Calculated properties

Formula  Symmetry  Functional  Incompressibility [GPa]  experiment
gamma-copper(I) iodide  F-43m  revTPSS  44  bulk modulus = 36.6 GPa (powder, high-pressure neutron diffraction)
Ga3AlSc2N6  Cm  MACE-MPA-0 (machine-learned potential)  164  -